Heusler Co2TiGa: theory against experiment

### Volume
| source | value | notes |
|---|---|---|
| DFT (LDA) | 11.5 Å³/atom | calculated |
| DFT-HSE06 | 12.74 Å³/atom | calculated |
| rev-vdW-DF2 | 12.16 Å³/atom | calculated |
| SevenNet-l3i5 (machine-learned potential) | 12.4 Å³/atom | calculated |
| DFT-r2SCAN | 12.3 Å³/atom | calculated |
| B3LYP | 13 Å³/atom | calculated |
| PBE+D3 | 11.97 Å³/atom | calculated |
| PBE0 | 12.71 Å³/atom | calculated |
| r²SCANh | 12.48 Å³/atom | calculated |
| DFT-PBEsol | 11.9 Å³/atom | calculated |
| revPBE | 12.64 Å³/atom | calculated |
| DFT-PBE | 12.41 Å³/atom | calculated |
| BLYP | 12.91 Å³/atom | calculated |
| LAK | 13.06 Å³/atom | calculated |
| expt. | 12.47 Å³/atom | diffraction |
| expt. | 12.50 Å³/atom | diffraction |

### Lattice constant a
| source | value | notes |
|---|---|---|
| HSEsol | 5.809 Å | calculated |
| DFT-PBE | 5.834 Å | calculated |
| LAK | 5.935 Å | calculated |
| DFT (LDA) | 5.688 Å | calculated |
| PBE0 | 5.88 Å | calculated |
| vdW-DF3-opt2 | 5.788 Å | calculated |
| revPBE | 5.87 Å | calculated |
| DFT-r2SCAN | 5.816 Å | calculated |
| optB88-vdW | 5.82 Å | calculated |
| DFT-PBEsol | 5.753 Å | calculated |
| HSE06+D3 | 5.782 Å | calculated |
| DFT-HSE06 | 5.885 Å | calculated |
| MS2 | 5.815 Å | calculated |
| r²SCAN0 | 5.891 Å | calculated |
| expt. | 5.844 Å | diffraction |

### Net moment
| source | value | notes |
|---|---|---|
| AM05 | 0.229 μB/atom | calculated |
| vdW-DF3-opt2 | 0.25 μB/atom | calculated |
| revPBE+D3 | 0.25 μB/atom | calculated |
| DFT-r2SCAN | 0 μB/atom | calculated |
| rVV10 | 0.25 μB/atom | calculated |
| DFT (LDA) | 0.168 μB/atom | calculated |
| r²SCAN+SOC | 0.256 μB/atom | calculated |
| DFT-PBEsol | 0.247 μB/atom | calculated |
| optB86b-vdW | 0.25 μB/atom | calculated |
| revPBE | 0.253 μB/atom | calculated |
| WC | 0.242 μB/atom | calculated |
| vdW-DF2 | 0.253 μB/atom | calculated |
| PBE+D3 | 0.25 μB/atom | calculated |
| DFT-PBE | 0.25 μB/atom | calculated |
| expt. | 0.188 μB/atom | - |